Benchmark for Cu2MgV2O8 (P21/c)

### Volume
| source | value | notes |
|---|---|---|
| DFT (r2SCAN) | 11.82 Å³/atom | calculated |
| r2SCAN+U | 11.86 Å³/atom | calculated |
| lab | 11.92 Å³/atom | diffraction |